Calculated properties

r2SCAN+rVV10 predicts that Ge_Se⁰ in a sheet of Ge₄S₂SeTe (cell size N_atoms = 32) has a work function of 4.41 eV.
LDA predicts that the NiAs-type zirconium monotelluride (112̄0) surface (P6₃/mmc, No. 194) (3.7-Å-thick slab) has a work function of 3.85 eV.
LDA gives a (112̄0)-cut slab of Sc₂Al (about 7 Å thick, with zirconium in place of the outermost scandium) a work function of 4.24 eV.
PBE gives the Mn₃Sn (0001) surface (P6₃/mmc, No. 194) (4.3-Å-thick slab) a work function of 4.30 eV.
revPBE predicts that the cubic strontium disilicide (001) surface (9.7-Å-thick slab) has a work function of 3.12 eV.
PBE gives the TiIrO₄ (010) surface (Cmmm, No. 65) (13.0-Å-thick slab) a work function of 5.96 eV.
PW91 predicts that the Ni₃Sn₄ (001) surface (C2/m, No. 12) (10.2-Å-thick slab) has a work function of 4.33 eV.
r²SCAN gives the (010) surface of TiNbSi4 (Amm2) (5.3 Å film) a work function of 4.58 eV.
LDA gives a sheet of tetragonal FeTe (P4/nmm) (1 layer) a work function of 4.42 eV. Experimentally, FeTe (P4/nmm) has a work function of 4.43 eV (film, 10 layers, (001) face, UPS).
PBEsol predicts that the WSiC₂ (112̄0) surface (P6₃mc, No. 186) (7.7-Å-thick slab) has a work function of 4.71 eV.
PBEsol predicts that the NiAl₇ (112̄0) surface (P6̄m2, No. 187) (5.7-Å-thick slab) has a work function of 4.09 eV.
r2SCAN+D4 gives a 2D form of Hg₂AsI (R3m, No. 160) (2L) (remark: doubtful) a work function of 3.61 eV.